formula, symmetry, case, functional, remark, result, measured
Mg2Hg3S2Te3, R3m, -, MACE-MPA-0 (machine-learned potential), -, B_0 38 GPa, -
ZnNa4Sb2, #166, -, hybrid DFT (HSE06), -, volume per atom 32.7 Å³/atom, -
C6H7FO3, #1, pressure: 2 GPa, HSE06+D3, -, volume per atom 7.5 Å³/atom, "C6H7FO3 (P1) at ambient pressure: volume 8.39 Å³/atom (150 K, diffraction)"
C8H7IO2Ru, #2, -, HSE06+D3(BJ), -, theoretical band-gap energy 3.44 eV, -
GaNiW4S8, #216, -, MACE-MPA-0 (machine-learned potential), -, ΔE_f -0.59 eV/atom, -
Au6TaMg, #123, -, HISS, -, C33 169.7 GPa; C44 52.14 GPa; VRH Poisson's ratio 0.386, -
Y3PS2, C2/m, C2/m order, MS2, doubtful: it includes the strain energy of another functional's geometry, ΔE relative to the Immm configuration 0.933 meV atom⁻¹, -
Pb2TiO4, I4/mmm, at 3 GPa, RS-DDH, -, theoretical band-gap energy 2.27 eV, -
Ba2TeSe2, I4/mmm, -, MACE-MPA-0 (machine-learned potential), -, C11 71.79 GPa; C12 33.69 GPa; C13 5.63 GPa; C33 87.93 GPa; C44 -1.57 GPa, -
AlCoIrMn, #129, -, rVV10, -, M_orb for the most magnetic atomic species 0.063 Bohr magnetons; VRH Poisson's ratio 0.308; longitudinal wave velocity of the polycrystalline aggregate 5.460 km s⁻¹; polycrystalline shear wave velocity 2.873 km s⁻¹; Debye temperature derived from elastic moduli 405.7 K, -
ZnCaGe2O6, #148, -, hybrid DFT (HSE06), -, theoretical smallest valence-to-conduction band gap at the same k-point 5.265 eV; directionally averaged hole effective mass (harmonic mean) 1.972 mₑ; G_Hill 62.13 GPa; aggregate Young's modulus Y (VRH) 159.5 GPa; C11 307.4 GPa; C12 108.8 GPa, -
RuRhCo, P3m1, -, PET-OMat-S (machine-learned potential), -, volume per atom 13.1 Å³/atom, -
AlAuLa, #187, -, SevenNet-0 (machine-learned potential), -, G_Hill 16.20 GPa; aggregate Young's modulus Y (VRH) 44.63 GPa; C11 100.9 GPa; C12 66.58 GPa; C13 52.77 GPa; C33 54.46 GPa, -
TiBi2SrO6, #146, pressure: 3 GPa, hybrid DFT (HSE06), -, cell parameter a 5.858 angstrom; unit cell dimension c 14.55 angstrom; D_calc 7.481 g/cm^3; ⟨d_NN⟩ 2.077 angstrom; minimum distance from Bi to its nearest neighbors 2.193 angstrom; maximum distance from Bi to its first-shell neighbors 2.404 angstrom, -
ZnAgAsO4, #82, -, SevenNet-0 (machine-learned potential), -, G_Hill 16.88 GPa; aggregate Young's modulus Y (VRH) 45.16 GPa; C11 77.37 GPa; C12 48.61 GPa; C13 37.11 GPa; C33 45.00 GPa, -
Ge3Pb8C, #156, -, N12-SX, -, theoretical band-gap energy 0.00 eV, -